Simulation summary

1. MgAl2Se4 (I-4), point defect Se_i^0, 56-site supercell: HISS calculated maximum bandgap in the neighbourhood of the Fermi energy 3.645 eV, calculated electronic gap between occupied and empty levels 3.645 eV
2. TaMo4N5 (Amm2), point defect V_Mo^0 (site 4 of 4), pure-element reservoirs, 50-atom supercell: GGA-PBEsol energy of formation -0.17 eV
3. RbCuC2 (P42/mmc): r²SCAN unit-cell parameter a 4.892 Å, c 8.334 Å; vs measured: a = 4.926, c = 8.285 Å (diffraction)
4. Co3AuSn2 (P-3m1): r²SCAN formation energy per atom 0.21 eV/atom
5. OsRuRh8 (P2/m): r²SCAN N(E) within ~0.4 eV of EF 1.158 states/eV per atom, Voigt–Reuss–Hill shear modulus 177.8 GPa, VRH-averaged elastic modulus E 445.4 GPa, mixing energy relative to RuRh4 and OsRh4 in the R-3m structure -1.919 meV atom⁻¹, Hill-averaged Poisson ratio 0.252, polycrystalline longitudinal sound velocity 6.311 km s⁻¹
6. Ta2Ni3Ge (P63/mmc), (10-10) surface, 8.4 Å film: GGA-PBEsol N(E) within ~0.2 eV of EF 1.437 states/eV per atom
7. LuScS2Br2, atomically thin sheet: HSE calculated maximum bandgap in the neighbourhood of the Fermi energy 3.417 eV, calculated electronic gap between occupied and empty levels 3.417 eV
8. K4Mg4As2BiSb (I4mm): GGA-PBEsol aggregate shear-wave velocity VS 2.186 km s⁻¹, Debye temperature from elastic constants 234.1 K
9. HfPd3Te7Se (P3m1), point defect Pt_Pd (site 3 of 3), site fraction 1/9: GGA-PBEsol (remark: doubtful: it includes the strain energy of another functional's geometry) substitutional energy -0.08 eV
10. YScPd (P31m), neutral Sc-on-Y antisite, 27-atom cell: HSE N(E) within ~0.4 eV of EF 0.805 states/eV per atom
11. Ga4Al2N3As2P (R3): HSE N(E) within ~0.4 eV of EF 0.058 states/eV per atom
12. BaSnNb2O8 (C2/m), (100) face, 4.5 Å thick film: r²SCAN surface energy 1.54 J/m²
13. MnCoSe2 (P-4m2): HSE (remark: doubtful) net magnetization 0.50 Bohr magnetons per atom
14. YPtCuGa2 (P4/nmm), point defect Sc_Y, site fraction 1/6: r²SCAN substitutional energy 0.78 eV
15. KBiSSe (R3m), point defect V_S^0, pure-element reservoirs, 28-atom supercell: PET-OMat-S (machine-learned potential) energy of formation 2.25 eV
16. Y2Sc3In2N7 (I4mm), C substituting for N (next to 1 In and 5 Sc), 14.3% C: r²SCAN unit-cell parameter a 3.344 Å, c 32.53 Å, doped-site bond distance d_avg, averaged over the 6 nearest neighbours 2.328 Å, relative variation of the volume per atom 1.455 %
17. CsRb3Au4 (R-3m): PET-OMat-S (machine-learned potential) V/N 38.2 A^3/atom
18. Sn4Ge11Si (P3m1): r²SCAN unit-cell parameter a 4.152 Å, c 27.45 Å
19. Hf2Zn (I4/mmm): LDA N(E) within ~0.2 eV of EF 0.815 states/eV per atom, average vF 3.660 10⁵ m/s
20. CoIn5 (I4/mcm), point defect Cu_Co, site fraction 1/4: r²SCAN (remark: doubtful) substitutional energy -0.34 eV
21. HfTi2AlN (Cmcm), point defect V_Hf^0, pure-element reservoirs, 30-atom supercell: PET-OMat-S (machine-learned potential) energy of formation 3.55 eV
22. Y3AsS2 (P-3m1), (10-10) surface, 3.4 Å film: HSE (remark: doubtful: the k-points may have missed a band edge, or a crossing of bands) calculated VBM–CBM gap 0.60 eV
23. NiBi2F8 (C2/m), atomically thin sheet, 2-layer slab: BEEF-vdW (remark: not the ground state) ionization potential (IP) 7.69 eV
24. Rh2Al5 (P6_3/mmc), point defect Ge_Al (next to 6 Al and 6 Rh), site fraction 1/20: r²SCAN N(E) within ~0.4 eV of EF 0.217 states/eV per atom
25. VPt2SSe5 (Cm), atomically thin sheet, 1 monolayer: rVV10 formation energy per atom -0.33 eV/atom
26. InAl5Se5S (Cm): rev-vdW-DF2 formation energy per atom -0.73 eV/atom
27. beryllium hydride (I-42d), (110) face, 11.1 Å thick film: HSE EA 3.14 eV
28. MgRh2Bi4 (R-3m), point defect Pb_Mg, site fraction 1/4: GGA-PBEsol N(E) within ~0.4 eV of EF 0.503 states/eV per atom
29. Ag3CuIn4Te8 (P-4), Sb substituting for Te (next to 1 Ag, 1 Cu and 2 In), 1 in 16: HSE substitutional energy 1.41 eV
30. PtCuAl4 (C2/m), (100) surface, 20.2 Å film: HSE WF 4.18 eV
31. ZrIrPtZn (I-4m2): GGA-PBEsol (remark: without LO-TO splitting) highest phonon wavenumber at q = 0 (without LO–TO splitting) 229 cm⁻¹
32. Ga4AlN3P2 (C2), (100) face, 7.7 Å thick film: optB88-vdW (remark: doubtful: the cells may differ in a second way, such as a distortion that only some of them made, so their differences needn't come from the stated change) ionization potential (IP) 5.56 eV